DFT results

Crystal & Symmetry & System & Functional & Remark & Result & experiment \\
\hline
rhombohedral YZnPSe & R$\bar{3}$m, rhombohedral & - & HSE06+D3 & - & ρ 4.718 g/cm^3; average nearest-neighbor distance 2.581 Å; unit cell dimension a 4.049 Å; length of lattice vector c 39.30 Å; average distance from the Se site to its 3 nearest neighbors 2.720 Å & - \\
trigonal CrV$_{2}$MoN$_{4}$ & P3m1, trigonal & P3m1 site ordering, fraction of unlike pairs = 9% & PBEsol+DMFT & - & theoretical E$_{gap}$ 0.0 eV & - \\
orthorhombic Ca$_{2}$Pd$_{2}$Zn & Immm, orthorhombic & +1.8% [010]/[100] shear strain & PBEsol & - & density of states within about 0.2 eV of the Fermi energy 0.409 states/eV per atom; E$_{strained}$ − E$_{unstrained}$ 0.742 meV per atom; shearing stress 0.684 GPa & - \\
rhombohedral TlPrS$_{2}$ & R$\bar{3}$m, rhombohedral & lattice parameters set to KPrS$_{2}$ values & PBEsol+SOC & - & largest local magnetic moment (spin contribution) 1.849 Bohr magnetons; largest orbital moment magnitude on any atom 1.929 Bohr magnetons & - \\
tetragonal GdPt$_{3}$Ge & P4mm, tetragonal & - & r2SCAN & - & lowest zone-centre optic mode frequency (negative when imaginary) 67.26 cm^-1 & - \\
V4WIr5 & P4/mmm & - & PBEsol & - & V/N 14 A^3/atom & - \\
cubic Rb$_{2}$RuI$_{6}$ & Fm$\bar{3}$m, cubic & - & MACE-MPA-0 (machine-learned potential) & without LO-TO splitting & highest phonon wavenumber at q = 0 (without LO–TO splitting) 143 cm^-1 & - \\
tetragonal Ti$_{4}$NbCo$_{5}$ & P4/mmm, tetragonal & under 12 GPa & PBEsol & - & theoretical E$_{gap}$ 0.0 eV & - \\
trigonal Ba$_{3}$La$_{6}$CoIr$_{2}$ & P$\bar{3}$1m, trigonal & - & PBEsol & - & density of states within about 0.4 eV of the Fermi energy 1.024 states/eV per atom; Hill-averaged shear modulus G$_{H}$ 10.75 GPa; VRH Young's modulus 27.91 GPa; elastic tensor component C$_{11}$ 50.58 GPa; elastic tensor component C$_{12}$ 20.44 GPa; elastic tensor component C$_{13}$ 12.28 GPa & - \\
tetragonal PbSnO$_{3}$ & P4/mbm, tetragonal & - & HSE06+BSE & - & spectral reflectance at 589 nm 19.17 %; real part of the complex refractive index at 589 nm 2.558 & - \\
triclinic CuCoBr$_{2}$I$_{2}$ & P1, triclinic & - & SCAN+rVV10 & doubtful: it includes the strain energy of another functional's geometry & formation enthalpy -0.5 eV atom⁻¹ & - \\
monoclinic Ge$_{2}$H$_{12}$B$_{2}$N$_{2}$ & P2$_{1}$/c, monoclinic & under 4 GPa & LAK & - & electron effective mass 0.56 m₀ & - \\
orthorhombic AgC$_{2}$N$_{3}$ & Cmcm, orthorhombic & -1% strain applied along the [001] axis & TASK & - & electron effective mass 0.49 m₀ & - \\
trigonal Ga$_{2}$Al$_{2}$NP$_{3}$ & P3m1, trigonal & -1.5% strain applied along the [0001] axis & HSE06 & - & V/N 18 A^3/atom & - \\
monoclinic SnReS$_{3}$Se & C2/m, monoclinic & - & rev-vdW-DF2 & - & formation enthalpy -0.3 eV atom⁻¹ & - \\
monoclinic Pt$_{3}$PdSe$_{8}$ & C2/m, monoclinic & - & GFN1-xTB (tight binding) & - & theoretical E$_{gap}$ 0.0 eV & - \\
Ba2LuTaO6 & P4/mmm & - & MACE-MPA-0 (machine-learned potential) & - & B$_{0}$ 138 GPa & - \\
tetragonal LaRhSiP & P4/nmm, tetragonal & - & r2SCAN & - & elastic tensor component C$_{33}$ 166.7 GPa; elastic tensor component C$_{44}$ 44.65 GPa; Hill-averaged Poisson ratio 0.264; longitudinal sound velocity v$_{l}$ (polycrystalline) 5.448 km s⁻¹; speed of sound (shear waves, polycrystal) 3.087 km s⁻¹; θ$_{D}$ from elastic constants 376.4 K & - \\
monoclinic HgInPb & C2/m, monoclinic & - & PBEsol+D3(BJ) & - & density of states within about 0.2 eV of the Fermi energy 0.450 states/eV per atom & - \\
hexagonal SrAuP & P6$_{3}$/mmc, hexagonal & - & WC & - & elastic tensor component C$_{44}$ 33.30 GPa; Hill-averaged Poisson ratio 0.256; longitudinal sound velocity v$_{l}$ (polycrystalline) 4.080 km s⁻¹; speed of sound (shear waves, polycrystal) 2.336 km s⁻¹; θ$_{D}$ from elastic constants 272.8 K & - \\
tetragonal Ca$_{2}$MgPt$_{4}$Ge$_{3}$ & P$\bar{4}$m2, tetragonal & -2% isotropic strain within the (110) plane & HISS & - & density of states within about 0.2 eV of the Fermi energy 0.357 states/eV per atom & - \\
tetragonal Nb$_{5}$W$_{4}$Cr & P4/mmm, tetragonal & - & r2SCAN & - & B$_{0}$ 235 GPa & - \\
tetragonal IrRh$_{2}$Pt$_{12}$ & I4/m, tetragonal & - & r2SCAN & - & spectral reflectance at 589 nm 78.20 %; real part of the complex refractive index at 589 nm 2.109; Im(ñ) at 589 nm 5.389; real part of the complex refractive index at 193 nm 1.108; Im(ñ) at 193 nm 1.350 & - \\
CdSiF6 & R-3 & - & PBEsol & - & lowest zone-centre optic mode frequency (negative when imaginary) 112.2 cm^-1 & - \\
AlPSe & P21/m & - & r2SCAN+D3(BJ) & - & average distance from the P site to its 3 nearest neighbors 2.325 Å & - \\
rhombohedral KCN & R3m, rhombohedral & under 20 GPa & TPSS & - & directional harmonic mean hole mass ⟨1/m$_{h}$*⟩⁻¹ 2.725 m₀ & - \\
monoclinic C$_{4}$H$_{2}$N$_{2}$O$_{4}$ & P2$_{1}$/c, monoclinic & under 1.5 GPa & r2SCAN+D3(BJ)-ATM & - & V/N 9 A^3/atom & C4H2N2O4 (P21/c) at ambient pressure: volume = 10.12 Å³/atom (293 K, diffraction) \\
tetragonal AgAlGeS$_{4}$ & I$\bar{4}$, tetragonal & - & PBEsol & - & strong-absorption onset (α = 10 μm⁻¹) 2.444 eV; spectral reflectance at 589 nm 25.62 %; real part of the complex refractive index at 589 nm 3.050; Im(ñ) at 589 nm 0.012; real part of the complex refractive index at 193 nm 2.253; Im(ñ) at 193 nm 1.749 & - \\
orthorhombic AgAu$_{2}$Pb & Cmc2$_{1}$, orthorhombic & - & PBEsol & without LO-TO splitting & highest phonon wavenumber at q = 0 (without LO–TO splitting) 149 cm^-1 & - \\
cubic Pd$_{3}$Sn & Fm$\bar{3}$m, cubic & - & SevenNet-l3i5 (machine-learned potential) & - & V/N 17 A^3/atom & Pd3Sn (Pm-3m): volume = 15.71 Å³/atom (diffraction) \\
tetragonal MnFeCoNi & I$\bar{4}$m2, tetragonal & - & PBEsol & - & MAE per unit volume (positive for easy-axis anisotropy) 0.452 MJ/m³; orbital contribution to the magnetic moment of the most magnetic element 0.044 Bohr magnetons; Hill-averaged Poisson ratio 0.267; longitudinal sound velocity v$_{l}$ (polycrystalline) 6.752 km s⁻¹; speed of sound (shear waves, polycrystal) 3.809 km s⁻¹; θ$_{D}$ from elastic constants 578.9 K & MnFeCoNi (Fm-3m): Poisson's ratio = 0.22 (polycrystal) \\
rhombohedral Ca$_{3}$Fe$_{2}$O$_{6}$ & R$\bar{3}$c, rhombohedral & - & MACE-MPA-0 (machine-learned potential) & - & V/N 12 A^3/atom & - \\